Simulation summary

When FeAlW2O8 (P-1) is calculated with r2SCAN+U, the formation energy is -2.28 eV/atom.
We ran r²SCAN on Li₂CeSc₂Se₆ (lithium cerium scandium selenide) (#12) and found that its formation energy is -1.80 eV/atom.
When Mg2GaO2(BO3) (Pbam) is calculated with r²SCAN, the formation energy is -2.70 eV/atom.
We ran r²SCAN on Ag6Au5Zn (C2/m) and found that its formation energy is -0.07 eV/atom.
When the Ba-Zr-Ir compound BaZrIr (#129) is calculated with r²SCAN, the formation energy is -0.56 eV/atom.
We ran r2SCAN+U on Cs₂PuCl₆ (cesium plutonium chloride) (#164) and found that its formation energy is -2.26 eV/atom. In the lab, it shows a formation enthalpy of -2.25 eV/atom (298 K, solution calorimetry in aqueous acid).
When Sc2Hf3Si4 (P21/c) is calculated with r²SCAN, the formation energy is -0.84 eV/atom.
When Nb₅VSb₂ (niobium vanadium antimonide) (#115) is calculated with r²SCAN, the formation energy is -0.32 eV/atom.
When K₂MgU₃O₁₁ (potassium magnesium uranium oxide) (#167) is calculated with r²SCAN, the formation energy is -3.14 eV/atom.
We ran r²SCAN on Sr₂Pd₃AuAs₄ (strontium palladium gold arsenide) (#115) and found that its formation energy is -0.77 eV/atom.
When B1 Ca1 Gd1 O4 (#62) is calculated with r²SCAN, the formation energy is -3.33 eV/atom.
We ran r²SCAN on the Y-Co-Ag compound Y₂Co₂Ag (#65) and found that its formation energy is -0.16 eV/atom.
When the Mn-Pd-Sn compound MnPd₁₂Sn₃ (#123) is calculated with r²SCAN, the formation energy is -0.46 eV/atom.
We ran r2SCAN+rVV10 on In2BiTe (Cmcm) and found that its formation energy is -0.16 eV/atom.
We ran r2SCAN+rVV10 on K₄AuBr₃ (potassium gold bromide) (#65) and found that its formation energy is -1.51 eV/atom.
When the Mn-Rh-Ir compound MnRhIr₆ (#123) is calculated with r²SCAN, the formation energy is -0.11 eV/atom.
We ran r²SCAN on Ta5Ga2Sn (Fmmm) and found that its formation energy is -0.24 eV/atom.
When Ca₂Rh₃PdSb₄ (calcium rhodium palladium antimonide) (#115) is calculated with r²SCAN, the formation energy is -0.74 eV/atom.
We ran r²SCAN on the Zn-In-Ga compound Zn₆InGa₁₂ (#166) and found that its formation energy is 0.10 eV/atom.
When LiAc2NpS6 (P21/c) is calculated with r²SCAN, the formation energy is -2.05 eV/atom.
We ran r2SCAN+rVV10 on CsHgAuSe₂ (cesium mercury gold selenide) (#67) and found that its formation energy is -0.64 eV/atom.
We ran r²SCAN on the Sc-Nb-Ru compound Sc₂NbRu₃ (#65) and found that its formation energy is -0.63 eV/atom.
When the Y-Mn-Pd compound Y₂MnPd₉ (#123) is calculated with r²SCAN, the formation energy is -0.69 eV/atom.
When CaLaGe3 (Cmcm) is calculated with r²SCAN, the formation energy is -0.72 eV/atom.
We ran r²SCAN on Pd₂Si (palladium silicide) (#129) and found that its formation energy is -0.62 eV/atom. In experiments on Pd2Si (P-62m), the formation enthalpy is -240.2 kJ/mol.
We ran r²SCAN on MgZnAl3 (P21/m) and found that its formation energy is 0.05 eV/atom.
When Ce₅Sb₃ (cerium antimonide) (#193) is calculated with r2SCAN+rVV10, the formation energy is -1.04 eV/atom.
We ran r²SCAN on TiCrFeAl (F-43m) and found that its formation energy is -0.27 eV/atom.
We ran r²SCAN on FrIF2 (R-3m) and found that its formation energy is -1.97 eV/atom.
We ran r2SCAN+rVV10 on Sn₂TaSe₆ (tin tantalum selenide) (#12) and found that its formation energy is -0.56 eV/atom.
When RhBi₄Te (rhodium bismuth telluride) (#15) is calculated with r2SCAN+rVV10, the formation energy is -0.10 eV/atom.
We ran r2SCAN+U on CuAu₂F₁₂ (copper gold fluoride) (#15) and found that its formation energy is -1.20 eV/atom.